Simulation summary

Compound; Space group; System; Theory; Remark; Calculated min. direct gap [eV]; experimental value
LuO3Sc; #140; -; PBE; -; 0.850; -
WZ aluminum arsenide; -; -; GW (G0W0@PBE); -; 2.562; AlAs (zincblende, F-43m): smallest direct gap 3.14 eV (300 K, transmission)
Ge4SSeTe2; #6; -; LDA; -; 0.523; -
zinc-blende CdTe; F-43m; -; B3LYP; -; 1.660; band gap 1.45 eV (cubic)
Hf3O8Zr; #115; -; PBE0; -; 6.829; -
Al2PSb; #160; under biaxial strain of -1% in the (0001) plane; HSE06; -; 1.126; -
zirconium titanate; #115; at 6 GPa; HSE06; -; 3.992; ZrTiO4 (alloy, Pbcn) at ambient pressure: band gap 3.65 eV (diffuse reflectance at room temperature)
CdZnF4; Cmmm; -3% uniaxial strain along [100]; GW (G0W0@PBE); -; 6.149; -
dolomite-type B2BaO6Ti; -; +3% strain along [0001], no Poisson relaxation; r2SCAN0; -; 5.403; -
Ge2Si7Sn; #160; under biaxial strain of +2.25% in the (0001) plane; GFN1-xTB (tight binding); doubtful: the gap is so narrow that the bands may be crossed or inverted; 0.519; -
Bi3SbSe6; -; 2D slab; HSE06; -; 1.570; -
As3Cl3Cs4; #8; +2% biaxial (001) strain at constant perpendicular cell length; PBE+D3; -; 0.336; -